| compound | theory | B0 [GPa] | experiment |
|---|---|---|---|
| rock-salt NbN | BLYP | 279 | bulk modulus 348 GPa |